PET-OMat-S (machine-learned potential) gives tetragonal CeNi₂B₂C (space group I4/mmm) a formation energy of -0.50 eV/atom.
SevenNet-l3i5 (machine-learned potential) predicts that Fe2Co3Ni3 (space group P4mm) has a bulk modulus of 147 GPa.
DFT (LDA) predicts that a (100) film of Co4Pd3 (about 10 Å thick ({211} on the underlying cubic axes), with Ir for the outermost Pd) has a work function of 5.08 eV.
MS2 predicts that a Zn substitutional on Ga (site 4 of 4) in triclinic ordered GaTe₀.₇₅S₀.₂₅ (space group P1) (substitution level 1/16) (remark: doubtful: it includes the strain energy of another functional's geometry) has a substitution energy of 0.75 eV.
DFT-PBE predicts that the (100) surface of FePtNi (space group Imm2) (6.7 Å film) has a magnetic moment of 1.36 μB/atom.
DFT-PBE gives the (100) surface of MoGeSi (space group I4mm) (8.1 Å film) a work function of 4.72 eV.
WC gives Pb4Se3S (space group Pm-3m) a volume of 28.4 Å³/atom.
DFT (LDA) predicts that a sheet of monoclinic ordered W₀.₅Mo₀.₅S₁.₂₅Se₀.₇₅ (space group Cm) (2L) has a theoretical band gap of 1.14 eV.
Experimentally, Ga0.75Al0.25As (alloy, F-43m) has a band gap of 1.81 eV (film, 300 K, direct, reflectivity). DFT-PBEsol predicts that a Si substitutional on Ga (site 1 of 3) in monoclinic ordered Ga₀.₇₅Al₀.₂₅As (space group Pm) (substitution level 1/12) has a theoretical widest gap near the Fermi level of 0.636 eV and a theoretical gap between filled and empty levels of 0.000 eV.
DFT-r2SCAN gives the (001) surface of AlTaO4 (space group C2/m) (6.2 Å film) a theoretical band gap of 4.79 eV.
DFT (LDA) gives rhombohedral lead mercury selenide PbHgSe₂ (space group R3m) a lowest optical phonon at the zone centre (negative if imaginary) of 17.37 cm⁻¹.
DFT-r2SCAN predicts that a neutral Ni vacancy in Fe2PtNi (space group Cmmm) (32-atom cell) has a density of states within about 0.4 eV of the Fermi level of 0.626 states/eV per atom, a spin polarisation near the Fermi level of -56.24 %, a net spin moment of the cell of 56.02 μB and a largest spin moment on one atom of 3.166 μB.
DFT-PBE gives the fcc Pd (110) surface (film thickness 4.2 Å) a mean distance to the nearest neighbour of 2.680 Å, a distance between the film's outermost nuclei of 2.644 Å and a shortest distance between two atoms of 2.644 Å.
DFT-PBE predicts that a neutral Ge vacancy (site 2 of 2) in 4H-Ge (space group P63/mmc) (under -3% of biaxial strain in the (0001) plane, 32-atom cell, from the pure elements) (remark: doubtful) has a formation energy of 1.66 eV.
WC gives the R8 Si (101̄1) surface (d_slab = 15.0 Å, hydrogen termination) an electron affinity of 4.02 eV.
GFN1-xTB (tight binding) predicts that Cu3AgBr4 (space group P-43m) has a bulk modulus of 48 GPa.
DFT-PBE gives orthorhombic ordered In₀.₂₅Al₀.₁₂₅Ga₀.₆₂₅ (space group Fmmm) a formation energy of 0.04 eV/atom.
In experiments on ZrO2 (phase not stated), the electron affinity is 2.5 eV. DFT (LDA) gives the monoclinic ZrO₂ (001) surface (film thickness 5.2 Å) an electron affinity of 3.70 eV.
DFT-r2SCAN predicts that a Nb substitutional on Hf (site 2 of 2) in monoclinic ordered HfMo₀.₅W₀.₅O₅ (space group Cm) (substitution level 1/4) has a lattice constant b of 7.556 Å, a lattice constant c of 7.120 Å, a mean distance from the doped site to its 6 nearest neighbours of 2.011 Å and a change in volume per atom of -0.485 %.
DFT-PBEsol predicts that a (110) slab of orthorhombic Co₂PtCu intermetallic (space group Pmmm) (film thickness 8.4 Å) has a density of states within about 0.2 eV of the Fermi level of 1.149 states/eV per atom, a spin polarisation near the Fermi level of -71.06 % and a largest spin moment on one atom of 1.807 μB.
DFT-PBEsol gives a (100) slab of tetragonal MoFeAl intermetallic (space group I4mm) (film thickness 7.1 Å) (remark: doubtful) a surface energy of 3.23 J/m2.
rev-vdW-DF2 gives trigonal GeBi₂Sb₂Te₇ (space group P3m1) a lattice constant a of 4.349 Å and a lattice constant c of 23.67 Å.
MACE-MPA-0 (machine-learned potential) gives rhombohedral ordered Ga₀.₅Al₀.₅ScO₃ (space group R3) an elastic Debye temperature of 670.4 K.
In experiments on Cd2As2O7 (C2/m), a = 6.945, b = 9.037, c = 4.853 Å (X-ray diffraction, on the paper's own axes). DFT-PBEsol predicts that thortveitite-type Cd₂As₂O₇ (space group C2/m) has a lattice constant a of 6.983 Å, a lattice constant b of 9.098 Å, a lattice constant c of 4.906 Å, a density of 5.293 g/cm³, a mean distance to the nearest neighbour of 1.800 Å and a β of the conventional cell of 101.6 °.